When SrPa$_{2}$O$_{6}$ (P$\bar{3}$m1) is calculated with DFT-r2SCAN, the atomic volume is 14.0 A^3/atom.
When CoSnF6 (R-3) is calculated with DFT-PBE, the atomic volume is 14.6 A^3/atom. Experiment gives CoSnF6 (R-3) a volume of 13.65 Å³/atom (diffraction).
We ran r²SCAN0 on LuYCl$_{6}$ (P312) and found that its calculated min. direct gap is 7.57 eV and its ρ$_{calc}$ is 3.12 g/cc.
We ran DFT-r2SCAN on ZnNiO$_{2}$ (P4/mmm) and found that its magnetization M is 0.00 μB per atom.
We ran DFT-r2SCAN on Cs$_{2}$CuO$_{2}$ (Immm) and found that its ρ$_{calc}$ is 4.58 g/cc, its energy relative to competing phases is 39 meV atom⁻¹ and its crystal binding energy relative to isolated atoms is 3.31 eV per atom.
We ran DD-r²SCANH with spin-orbit coupling on Na$_{4}$LiAu$_{3}$O$_{4}$ (Fmm2) and found that its DD-r²SCANH E$_{g}$(min. direct) − E$_{g}$(fundamental) is 0.35 eV.
When Fe2TiO5 (C2/c) is calculated with PBE+U, the ρ$_{calc}$ is 4.62 g/cc. When it is measured, the density is 4.81 g/cm³ (monoclinic, V3O5 type, single crystal, directly measured density, not X-ray).
When CoMnF$_{6}$ (R$\bar{3}$) is calculated with DFT-HSE06, the calculated min. direct gap is 3.69 eV and the ρ$_{calc}$ is 3.74 g/cc.